Calculated properties

YScSi2O7 [No. 5] by PW91 (remark: doubtful: it includes the strain energy of another functional's geometry) -> E_f -3.2 eV per atom
SnGeSb2Te5 [Cm], +2% uniaxial strain along [001], other dimensions held by HSE03 -> calculated E_gap 0.0 eV
ferroelectric LiNbO3 [R3c], +2.4% biaxial strain in the (11-20) plane by revPBE -> volume 12 Å³/atom; vs measured: unstrained LiNbO3 (R3c): volume = 10.63 Å³/atom (293 K, diffraction)
Cu3Al2 [No. 12], +1.5% (001) biaxial strain by PET-OMat-S (machine-learned potential) -> elastic strain energy 1.399 meV atom⁻¹, ⟨σ∥⟩ (tension positive) 1.114 GPa
WCSe, 2D slab, biaxial in-plane strain ε = +3% by PBE -> electron affinity χ 4.1 eV
CoBr2 [P-3m1], on the lattice of FeBr2 by rev-vdW-DF2 -> largest atomic spin magnetic moment 2.413 Bohr magnetons; vs measured: unstrained CoBr2 (P-3m1): ordered moment = 2.86 μB (for Co, 4.2 K)
ZnCNi3 [No. 221] by r²SCAN+rVV10 (remark: doubtful: it includes the strain energy of another functional's geometry) -> E_f -0.1 eV per atom
NbP [I41md], -1.6% biaxial strain in the (100) plane by PBE -> volume 16 Å³/atom
Na2PtO2 [Immm], -1.2% biaxial strain in the (001) plane by PBE -> maximum distance from O to its first-shell neighbors 2.063 Å, strain component in the direction normal to (001) 0.912 %
MgGeO2 [No. 36] by r²SCAN+rVV10 -> electron band mass 0.40 m0
MgIn2HfO6 [No. 164] by PBEsol -> low-frequency dielectric constant 19
CoFe [No. 166] by LDA (remark: doubtful: it includes the strain energy of another functional's geometry) -> E_f 0.1 eV per atom
FePdNi2 [No. 25], shear strain of +0.75% between the [010] and [100] directions by EAM (force field) -> elastic strain energy 0.181 meV atom⁻¹, τ 0.632 GPa
Al5PAs4 [R3m], -0.5% biaxial strain in the (0001) plane by PBEsol -> electron band mass 0.31 m0
SnSi2 [No. 156] by GFN1-xTB (tight binding) -> volume 25 Å³/atom
YInGa2O6 [No. 146] by WC -> volume 12 Å³/atom